Lattice constant c, by material and method

BaCo2P2 (I4/mmm). Experiment gives 12.419 Å (ThCr2Si2 type, polycrystal, powder XRD Rietveld), 12.412 Å (ThCr2Si2-type tetragonal, powder XRD) and 12.391 Å. Calculations give 12.36 Å with DFT-PBEsol.

LiMnVF6 (P321). Experiment gives 4.653 Å (293 K, diffraction). Calculations give 4.727 Å with PBE+U.

EuRhGe3 (I4mm). In the lab it is 10.068 Å (tetragonal BaNiSn3-type, powder XRD) and 10.091 Å. Calculations give 9.998 Å with DFT-PBEsol.

scheelite HoVO4. Experiment gives 11.209 Å (powder, X-ray diffraction). Calculations give 11.08 Å with DFT-PBEsol.

KLaTe2 (R-3m). In the lab it is 24.411 Å (diffraction) and 24.41 Å. Calculations give 24.67 Å with DFT-PBE, 24.48 Å with DFT-r2SCAN and 24.2 Å with DFT-PBEsol.

SrCuSF (P4/nmm). In the lab it is 8.659 Å (diffraction) and 8.66 Å (diffraction). Calculations give 8.691 Å with DFT-HSE06, 8.561 Å with DFT-PBEsol and 8.662 Å with DFT-r2SCAN.

NiCr2O4 (I41/amd). Measurements give 8.454 Å (tetragonally distorted spinel), 8.44 Å (tetragonally distorted spinel), 8.423 Å (body-centred tetragonal spinel, 300 K, powder XRD) and 8.5 Å (diffraction). Calculations give 8.211 Å with DFT-PBEsol.

hexagonal CsMgCl3 (P63/mmc). Experiment gives 6.187 Å and 6.18 Å (single crystal, single-crystal X-ray diffraction). Calculations give 6.261 Å with DFT-PBE, 6.162 Å with DFT-r2SCAN and 6.207 Å with DFT-HSE06.